* TaNbVC<sub>2</sub> [R3m], ε_[0001] = +1.5%, uniaxial: DFT (PBE) mean atomic volume 12.1 Å3/atom
* hafnium zirconate (HfZrO<sub>4</sub>) [P-4m2], (001) plane strained biaxially by +0.8%: DFT-LDA mean atomic volume 10.8 Å3/atom
* silver(I) phosphide (Ag<sub>3</sub>P) [P6<sub>3</sub>/mmc]: SevenNet-l3i5 (machine-learned potential) mean atomic volume 18.3 Å3/atom
* Zn2Ge3Sn3O8 [P4mm]: DFT-LDA mean atomic volume 14.8 Å3/atom
* PtCu3 [C2/m]: MEAM (force field) mean atomic volume 12.8 Å3/atom
* anatase HfO2 [I41/amd], -1% biaxial strain in the (001) plane: PET-OMAD-S (machine-learned potential) mean atomic volume 13.7 Å3/atom; vs expt.: unstrained HfO2 (P21/c): volume = 11.53 Å³/atom (diffraction)
* Nb3AsP2 [Cm]: r2SCAN meta-GGA mean atomic volume 16.5 Å3/atom
* RuPdGe<sub>2</sub> [Pmc2<sub>1</sub>]: PET-OMAD-S (machine-learned potential) mean atomic volume 15.0 Å3/atom
* Sr<sub>2</sub>HfTiO<sub>6</sub> [I4/m]: SevenNet-0 (machine-learned potential) mean atomic volume 13.1 Å3/atom
* Si<sub>5</sub>GeP<sub>8</sub> [Pm], (010) plane strained biaxially by -1.5%: SevenNet-0 (machine-learned potential) mean atomic volume 20.8 Å3/atom
* cubic calcium titanium trioxide [Pm-3m], starting from the Pm-3m structure: SevenNet-l3i5 (machine-learned potential) mean atomic volume 11.8 Å3/atom; vs expt.: CaTiO3 (Pnma): volume = 11.18 Å³/atom (diffraction)
* Ga<sub>5</sub>AlP<sub>6</sub> [Cm], (001) plane strained biaxially by +2%: DFT (PBEsol) mean atomic volume 20.8 Å3/atom